CoHgC4N4Se3S [P1] was studied in PBEsol, where its volume equals 21.4 Å3/atom.

BaTaO3 [P4/mmm] was studied in HISS+SOC, where its volume equals 13.5 Å3/atom.

rock-salt stannous telluride [Fm-3m] was studied in LDA, where its volume equals 30.5 Å3/atom. Experiment gives it a volume of 31.11 Å³/atom (diffraction).

InGaTe [P3m1] was studied in r²SCAN, where its volume equals 27.5 Å3/atom.

Within r2SCAN+D3(BJ), Pt2BrCl5I2 [Cm] (remark: doubtful) is found to have a volume of 25.7 Å3/atom.

Within rVV10, TiRe3S6Te2 [P3m1] is found to have a volume of 20.4 Å3/atom.

Within r²SCAN, Ba3CdTa2O9 [P-3m1] is found to have a volume of 14.5 Å3/atom.

Within r²SCAN, SiO2 [Ibam] is found to have a volume of 12.9 Å3/atom. Measurements on SiO2 (P3121) find a volume of 12.62 Å³/atom (diffraction).

RhPt2Zn [I-4m2] was studied in PET-OMat-S (machine-learned potential), where its volume equals 14.8 Å3/atom.

Within PET-OMAD-S (machine-learned potential), ZnHgAl [P4/nmm] is found to have a volume of 18.3 Å3/atom.

La4S2TeSeH4 [C2/m] (-0.75% biaxial strain in the (010) plane) was studied in SevenNet-0 (machine-learned potential), where its volume equals 19.4 Å3/atom.

Within PBEsol, CoPdAg2In [P3m1] (+1.6% biaxial strain in the (0001) plane) is found to have a volume of 17.8 Å3/atom.